Simulation summary

According to DFT-PBE, cubic LiCdF3 in Pm-3m, #221 (remark: without LO-TO splitting) has a maximum zone-center phonon frequency (no LO-TO splitting) of 552 cm⁻¹. Experiment gives CdS (P63mc) a formation enthalpy of -161.9 kJ/mol (single crystal, 298 K). At the DFT (LDA) level, hexagonal CdS (cadmium sulfide) in P-6m2, #187 (remark: doubtful: it includes the strain energy of another functional's geometry) shows a heat of formation of -0.39 eV/atom. In experiments on InN (F-43m), the highest zone-centre phonon is 457 cm⁻¹ (film, Raman scattering). At the DFT-r2SCAN level, rock-salt InN in Fm-3m (remark: without LO-TO splitting) shows a maximum zone-center phonon frequency (no LO-TO splitting) of 288 cm⁻¹. As measured, unstrained Bi2Se3 (tetradymite, R-3m) has a = 4.14, c = 28.7 Å (298 K) and a density of 7.51 g/cm³. At the PBE+D3(BJ) level, rhombohedral bismuth selenide in R-3m, #166 (-0.8% biaxial strain in the (0001) plane) shows a lattice parameter along the a axis of 4.112 Å, a unit-cell edge length c of 28.66 Å, a theoretical density of 7.773 g/cc, an average distance from each atom to its closest neighbor of 2.899 Å, a shortest Se nearest-neighbour distance of 2.858 Å and a maximum first-shell Se–neighbour separation r_max of 3.063 Å. According to PBE+D3(BJ), hexagonal ReWS2Se2 in P-6m2, #187 has a heat of formation of -0.53 eV/atom. According to DFT-PBE, rhombohedral Ta3V3GaGe in R3, #146 has an electronic density of states near the Fermi level (within about 0.2 eV) of 1.559 states/eV per atom. When unstrained ThGeO4 (I41/amd) is measured, the volume is 14.24 Å³/atom (diffraction). At the r2SCAN+rVV10 level, tetragonal ThGeO4 (thorium germanate) in I41/amd, #141 (-3% uniaxial strain along [100]) shows a mean atomic volume of 14.0 Å3/atom. Measurements on unstrained PbF2 (Fm-3m) find a highest zone-centre phonon of 257 cm⁻¹ (300 K, Raman scattering). At the DFT-PBEsol level, alpha-lead fluoride (-1% biaxial strain in the (010) plane) (remark: without LO-TO splitting) shows a maximum zone-center phonon frequency (no LO-TO splitting) of 351 cm⁻¹.